Simulation summary

ordered Hg₀.₄Zn₀.₆S₀.₄Te₀.₆ [#44], uniaxial [100] strain of +2% | optB88-vdW | cell volume per atom: 28.8 A^3/atom
La2Ag3In [Cm] | DFT-PBEsol | cell volume per atom: 24.1 A^3/atom
InMgCsBr₂Cl₄ [#5] | DFT-PBEsol | cell volume per atom: 33.2 A^3/atom
ordered K₀.₅Na₀.₅InSi [#99] | DFT-r2SCAN | cell volume per atom: 26.7 A^3/atom
Fe₃Ti₂S₄ [#8] | SOGGA | cell volume per atom: 13.8 A^3/atom
Ir₃Ru [#47] | PET-OMAD-S (machine-learned potential) | cell volume per atom: 13.9 A^3/atom
Ge₃Sn₃Se₂Te₄ [#12] | HISS | cell volume per atom: 28.5 A^3/atom
In2Al2NP3 [Amm2], -4.5% biaxial strain in the (001) plane | vdW-DF2 | cell volume per atom: 20.7 A^3/atom
In2Bi2S5 [P-3m1] | SCAN+rVV10 | cell volume per atom: 24.3 A^3/atom
GaTiIr₂ [#225] | rSCAN | cell volume per atom: 14.4 A^3/atom
AuSH [#2] | SCAN+rVV10 | cell volume per atom: 19.0 A^3/atom
CdRh₅ [#123] | SOGGA | cell volume per atom: 14.2 A^3/atom
δ′-NbN [P63/mmc] | r²SCAN+rVV10 (remark: doubtful: the pseudopotential, basis or grid may have caused an error) | cell volume per atom: 10.9 A^3/atom [expt.: volume = 10.55 Å³/atom (diffraction)]
GaMnInF₆ [#149], -1.5% biaxial strain parallel to (0001) | AM05 | cell volume per atom: 16.7 A^3/atom
CsNaPdO2 [C2/m] | DFT-PBEsol | cell volume per atom: 18.8 A^3/atom
ZnPdZr₂ [#123] | N12 | cell volume per atom: 18.2 A^3/atom